Crystal  Space group  Case  Functional  Remark  Volume per atom [Å³ per atom]  expt.
SrSb₃  C2/m, monoclinic  -  r²SCAN  -  34.2  -
CuSbSe  Pmn2₁, orthorhombic  -  GGA-PBEsol  -  20.6  -
GeSi₃C₆  Cm, monoclinic  -  HSE  -  9.7  -
TiPtPd₂  Cmcm, orthorhombic  -  SOGGA11  -  15.1  -
Sr₂Al₂Si₂P₅N  P1, triclinic  -  GGA-PBEsol  -  20.5  -
Hf₂ZrNbN₄  P3m1, trigonal  -  r²SCAN  -  11.5  -
ZrTeHI  R3m, rhombohedral  -  SevenNet-0+D3(BJ) (machine-learned potential)  -  21.7  -
Mg₂CdZnSe₄  R3m, rhombohedral  -  GGA-PBEsol  -  20.3  -
TiSiO₄  C222₁, orthorhombic  -  rigid-ion Morse (force field)  -  20.0  -
Sr₂MnSeO₆  I4/m, tetragonal  -  r²SCAN  not the ground state  11.8  -
BiSF  P3m1  -  r2SCAN+rVV10  -  20.0  -
Ca₄Co₄BCSi₂  C2/m, monoclinic  -  HSE  -  17.2  -
TaNb₃Mo₄  Pmmm, orthorhombic  -  HSE  -  16.5  -
In4AsPSb2  I-4  +1% uniaxial strain along [001]  Hartree-Fock  -  32.1  -
rutile IrO₂  -  uniaxial [110] strain of -2%  r²SCAN  -  10.5  unstrained IrO2 (P42/mnm): volume 10.68 Å³/atom (diffraction)
SrAlSiO₄F  C2/c, monoclinic  -  GGA-PBEsol  -  11.4  -